Computed values

compound, space group, case, theory, computed widest gap near the Fermi level [eV], computed gap between filled and empty levels [eV], experiment
GeCS4, I-4, -, HSE06@PBE, 2.908, 2.908, -
Al2SeS, P-6m2, "neutral S-site vacancy (V_S), 32-atom supercell", PBE0@PBE, 1.739, 1.739, -
lead zirconium titanium oxide (Pb3ZrTi2O9), Cmm2, "neutral O-site vacancy (V_O) (next to 1 Ti), 30-atom supercell", optB86b-vdW, 1.334, 0.618, -
CdZnSSe, P3m1, -, PBE, 0.697, 0.697, "Cd0.5Zn0.5S0.5Se0.5 (wurtzite, P63mc): band gap 2.45 eV (film, 300 K, optical transmission)"